Computed values

Formula  Space group  Case  Theory  Remark  Highest phonon wavenumber at q = 0 (without LO–TO splitting) [cm⁻¹]  measured
chalcopyrite CuGaSe2  -  +1% (001) biaxial strain  PBE  without LO-TO splitting  226  unstrained CuGaSe2 (I-42d): highest zone-centre phonon = 257 cm⁻¹ (polarised infrared reflectivity)
wurtzite ZnS  P63mc  -  MACE-MPA-0+D3(BJ) (machine-learned potential)  without LO-TO splitting  332  ZnS (F-43m): highest zone-centre phonon = 277 cm⁻¹ (Raman scattering at room temperature)
BN  No. 42  +2% strain along [010], no Poisson relaxation  vdW-DF-cx  without LO-TO splitting  1388  unstrained BN (hexagonal, P63/mmc): highest zone-centre phonon = 1370 cm⁻¹ (Lorentz oscillator parameters from literature infrared data)
InSe  I4/mcm  -  PET-OMAD-S (machine-learned potential)  without LO-TO splitting  230  InSe (γ (3R), R3m): highest zone-centre phonon = 225 cm⁻¹ (single crystal, A1 nonpolar mode, Raman scattering)
ZrTaCl6  Fm-3m  -  PBE  without LO-TO splitting  386  -
FeCoNiPt  P4/mmm  -  EAM (force field)  without LO-TO splitting  296  -
lonsdaleite Ge  -  -3% (0001) biaxial strain  Tersoff (force field)  without LO-TO splitting  356  unstrained Ge (4-layer polytype, P63/mmc): highest zone-centre phonon = 299 cm⁻¹ (powder, Raman)
hcp Mg  No. 194  +1.5% (10-10) biaxial strain  MEAM (force field)  without LO-TO splitting  234  unstrained Mg (hcp, P63/mmc): highest zone-centre phonon = 7.23 THz (290 K, Γ3+ mode, from force-constant fit to measured phonon data)
Sr3ZrTi2O9  No. 164  -  rigid-ion Morse (force field)  without LO-TO splitting  899  -
WNbS3Se  No. 8  -  GFN1-xTB (tight binding)  without LO-TO splitting  398  -
MgZn3O4  No. 156  -2.4% (11-20) biaxial strain  rigid-ion Morse (force field)  without LO-TO splitting  681  -
In4Al2P5As  No. 6  -  PET-OMAD-S (machine-learned potential)  without LO-TO splitting  415  -